Simulation summary

[PBEsol+DMFT] CN2Ti3 [#8]: theoretical bandgap energy = 0.00 eV
[PBEsol+SOC] Fe3Ga2Ni3 [#69]: theoretical bandgap energy = 0.00 eV
[HISS] NbSiW [#62]: theoretical bandgap energy = 0.00 eV
[DFT-HSE06] BGa2NP2 [#8]: theoretical bandgap energy = 1.00 eV
[DFT-r2SCAN] AsB4P2Sb [#115], uniaxially strained by -3% along [001]: theoretical bandgap energy = 0.63 eV
[HISS] P2V [#12], in the unit cell of WP2: theoretical bandgap energy = 0.00 eV
[DD-RSH-CAM] NaLi2BiCl6 [R3]: theoretical bandgap energy = 6.36 eV
[DFT-r2SCAN] ordered ZnS0.5Se0.5 [#8]: theoretical bandgap energy = 2.22 eV
[DFT-HSE06] CaAg2Se2 [P-3m1]: theoretical bandgap energy = 1.48 eV
[DFT-HSE06] PtSi4C4Sn [P3m1], +0.5% biaxial strain in the (11-20) plane: theoretical bandgap energy = 0.00 eV
[DFT-HSE06] O2W [#225], under biaxial strain of +0.5% in the (001) plane: theoretical bandgap energy = 0.00 eV
[DD-RSH-CAM+SOC] scheelite-type LuO4V, sheared by +1.5% between the [100] and [001] axes: theoretical bandgap energy = 5.53 eV [lab value: unstrained LuO4V (I41/amd): band gap 3.79 eV (normal-incidence reflectance maximum)]
[r2SCAN+rVV10] Pt2Mo-type VNi2 [Immm], +1% uniaxial strain along [001]: theoretical bandgap energy = 0.00 eV
[DFT-HSE06] ordered Ge0.25Si0.75C [#115], +3% [001] uniaxial strain, lateral dimensions fixed: theoretical bandgap energy = 2.12 eV
[OFR2] ordered InP0.8Sb0.2 [#44] (remark: doubtful: the gap is so narrow that the bands may be crossed or inverted): theoretical bandgap energy = 0.11 eV
[DFT (LDA)] GeO8Si2Ti [#71]: theoretical bandgap energy = 1.51 eV
[optB88-vdW] AuPSr2 [#160]: theoretical bandgap energy = 0.33 eV
[DFT-HSE06] AuPt2Zn [#25], in the unit cell of Pt2CuZn: theoretical bandgap energy = 0.00 eV
[DFT (LDA)] Cs2Mg2Si2O7 [P-31m]: theoretical bandgap energy = 4.34 eV
[DFT-HSE06] ordered Ga0.5Al0.5As0.5Sb0.5 [#156], under biaxial strain of -2.4% in the (0001) plane: theoretical bandgap energy = 0.91 eV
[DFT-PBEsol] InAlS2 [Pnma]: theoretical bandgap energy = 0.73 eV
[DFT-PBEsol] Ga2HfMgO6 [#146]: theoretical bandgap energy = 3.61 eV
[TASK] half-Heusler CoSnV [#216]: theoretical bandgap energy = 0.96 eV
[r2SCAN+SOC] C2SnTi3 MAX phase: theoretical bandgap energy = 0.00 eV
[DFT-HSE06] ordered Mg0.5Cd0.25Zn0.25O [#8], under biaxial strain of +1% in the (001) plane: theoretical bandgap energy = 2.94 eV
[DFT-r2SCAN] NiRhVW [#47], in the unit cell of VWRhPt: theoretical bandgap energy = 0.00 eV
[evGW0@r2SCAN] ordered Mg0.5Zn0.5Te [#26]: theoretical bandgap energy = 3.13 eV
[BLYP] CaGa6 [#123], in the unit cell of SrGa6: theoretical bandgap energy = 0.00 eV
[DFT-PBEsol] C2Cr2Sr [#139], under biaxial strain of +1% in the (001) plane: theoretical bandgap energy = 0.00 eV
[r2SCAN+rVV10] SnSi3Ge6 [Cm], +3.38% shear strain between [010] and [100]: theoretical bandgap energy = 0.38 eV
[DFT-HSE06] MoTaTiW [#99]: theoretical bandgap energy = 0.00 eV
[DFT-PBEsol] Cd2O4Si [#122]: theoretical bandgap energy = 1.57 eV